First-principles data

compound; symmetry; case; measured; theory; computed band gap [eV]
ordered NbS0.75Se1.25; P3m1, trigonal; -1.2% [1-100] uniaxial strain; -; HSE06+D3(BJ); 0.0
RbInO2 (rubidium indium oxide); R3m, rhombohedral; -; -; HSE06; 3.7
Sb3Se2; I4/mmm, tetragonal; -; -; HSE06; 0.0
LuSbTe; I4/mmm, tetragonal; -; -; rev-vdW-DF2; 0.0
Sn2O3 (tin oxide); C2/m, monoclinic; (001)-plane biaxial strain: -2%; -; HSE06+D3(BJ); 1.8
CdHfO3; R-3; -; -; HSE06; 4.6
zircon-type ScVO4; I41/amd; -; optical gap 3.49 eV (77 K, lowest band of the luminescence excitation spectrum); HSE06; 4.1
Y4HfZrN6; C2/m; -2.4% biaxial strain in the (001) plane; -; r2SCAN; 0.0
K2Sn2Se5O; P1, triclinic; -; -; optB88-vdW; 1.3
Sr-Zr-Co compound SrZrCo2; P4/mmm, tetragonal; -; -; HSE12s; 0.0
SnHf2SiO8; P2/m, monoclinic; at the lattice parameters of SnGe2SiO8; -; PBEsol; 3.1
ZrRuI6 (zirconium ruthenium iodide); P31m, trigonal; -; -; TM; 1.2
YScGaN3 (yttrium scandium gallium nitride); P3m1, trigonal; +1.5% [1-100] uniaxial strain, lateral dimensions fixed; -; HSE06; 1.8
Ir-Ag compound Ir2Ag5; C2/m, monoclinic; -; -; r2SCAN; 0.0
Ta4SnC2As; P-6m2, hexagonal; -; -; HSE06; 0.0
W3TiC4 (tungsten titanium carbide); Cmm2, orthorhombic; -; -; PBEsol; 0.0